Benchmark for RuZn3 (I4/mmm)

Volume. Calculations give 13.27 Å³/atom with PBEsol, 13.95 Å³/atom with PET-OMat-S (machine-learned potential), 13.51 Å³/atom with r2SCAN and 13.38 Å³/atom with PET-MAD-S 1.6 (machine-learned potential). Measurements give 13.80 Å³/atom (293 K, diffraction).

Lattice constant a. Calculations give 3.744 Å with r2SCAN and 3.72 Å with PBEsol. In the lab it is 3.768 Å (293 K, diffraction).

Lattice constant c. Calculations give 15.33 Å with PBEsol and 15.34 Å with r2SCAN. Measurements give 15.548 Å (293 K, diffraction).